DFT results

VTaS4 [P-1, No. 2] | r²SCAN | density 5.405 g/cm³ | mean distance to the nearest neighbour 2.289 Å | lattice constant a 7.995 Å | lattice constant b 8.005 Å | lattice constant c 8.817 Å
rock-salt InN [Fm-3m, No. 225], biaxially strained by -2.4% in the (001) plane, cell otherwise fixed | GFN1-xTB (tight binding) | lowest optical phonon at the zone centre (negative if imaginary) 235.4 cm⁻¹
Sn2TiO4 [P42/mbc, No. 135], +4.5% equibiaxial strain in (001) | PET-OMat-S (machine-learned potential) | energy relative to the unstrained cell 16.55 meV/atom | mean in-plane stress, positive in tension 4.403 GPa
TiTa2Mo [Immm] | PET-OMat-S (machine-learned potential) | shear modulus (Hill average) 46.96 GPa | Young's modulus (Hill average) 129.1 GPa | Poisson's ratio (Hill average) 0.374 | longitudinal speed of sound in a polycrystal 4.390 km/s | transverse speed of sound in a polycrystal 1.968 km/s | elastic Debye temperature 255.4 K
HfCrIr2 [P2/m, No. 10] | PET-OMat-S (machine-learned potential) | formation energy -0.5 eV per atom
L12 VRh3, +0.8% equibiaxial strain in (001) | r²SCAN+rVV10 | volume 14 Å³ per atom; vs experiment: unstrained VRh3 (Pm-3m): volume = 13.66 Å³/atom (diffraction)
SnO2 [I-42d, No. 122] | HSE | calculated band gap 4.1 eV; vs experiment: SnO2 (rutile, P42/mnm): band gap = 3.8 eV (powder, UV-vis-NIR diffuse reflectance)
BaEr2CuO5 [Immm, No. 71] | PET-OMat-S (machine-learned potential) | lowest optical phonon at the zone centre (negative if imaginary) 43.77 cm⁻¹
PdCu2In2 [R-3m, No. 166] | optB88-vdW | formation energy -0.1 eV per atom
TiW2Cu [P4mm, No. 99] | PET-MAD-S 1.6 (machine-learned potential) (remark: without LO-TO splitting) | highest zone-center phonon 274 cm⁻¹
CsAgF4 [P4/mmm, No. 123] | SCAN | density of states within about 0.2 eV of the Fermi level 0.200 states/eV per atom
Rb2AuCuSe2 [C2/m, No. 12] | PET-OMAD-S+D3(BJ) (machine-learned potential) | lowest optical phonon at the zone centre (negative if imaginary) 24.72 cm⁻¹